Computed values

Compound, Space group, System, Method, Remark, Result, experiment
ordered Cd₀.₅Mg₀.₅Se, P3m1, -, PBEsol, -, V/N 27.2 Å3/atom, -
rocksalt BiSc, -, -, PBEsol, -, formation enthalpy -0.73 eV per atom, -
PdCu2Al, P4/mmm, -, MACE-MPA-0 (machine-learned potential), -, elastic tensor component C44 83.29 GPa; ν (Hill average) 0.344, -
C₄O₂S₄, P2₁/c, pressure: 1 GPa, rVV10, -, conduction-band effective mass 3.40 m₀, -
ordered In₀.₅Ga₀.₅Bi, I-42d, -, PET-OMAD-S (machine-learned potential), -, elastic tensor component C44 20.68 GPa; ν (Hill average) 0.320; longitudinal wave velocity of the polycrystalline aggregate 2.804 km/s; shear sound speed (polycrystalline) 1.442 km/s; Debye temperature from elastic constants 147.5 K, -
Al₅InAs₃Sb₃, P3m1, -, r²SCAN, -, cell parameter a 4.245 Å; c 20.82 Å; crystal density 4.292 g/cm³; mean nearest-neighbour distance 2.553 Å, -
NpF₃, P6₃/mmc, -, r²SCAN, doubtful, density of states N(E) averaged over approximately E_F ± 0.2 eV 1.364 states/eV per atom; spin polarization near the Fermi level 100 %, -
SnPb₃Se₂Te₂, P4/mmm, uniaxial strain ∥ [110]: -1.5%, r²SCAN, -, cell parameter a 4.432 Å; c 12.72 Å; crystal density 7.665 g/cm³; mean nearest-neighbour distance 3.109 Å; minimum first-shell distance around Te 3.109 Å; d_max from Te to its first coordination shell 3.191 Å, -
γ′-Co₃Nb, -, uniaxial strain ∥ [001]: +1.6%, N12, -, density of states N(E) averaged over approximately E_F ± 0.2 eV 1.020 states/eV per atom; average band velocity magnitude at E_F 2.551 10⁵ m/s; strain energy 2.073 meV/atom; uniaxial tensile stress (negative in compression) 4.114 GPa, -
monoclinic Al₂SrO₄, -, (010)-plane biaxial strain: -1%, HSE06, -, calculated minimum vertical band gap 6.109 eV; median of the optical transition energies 13.12 eV, unstrained Al2SrO4 (P21): band gap 6.5 eV
TiV2NiSi2, R-3m, -1.5% biaxial strain in the (0001) plane, PBEsol, -, V/N 15.0 Å3/atom, -
GaB3N2P2, -, sheet, PBEsol, -, CBM depth below vacuum 3.66 eV, -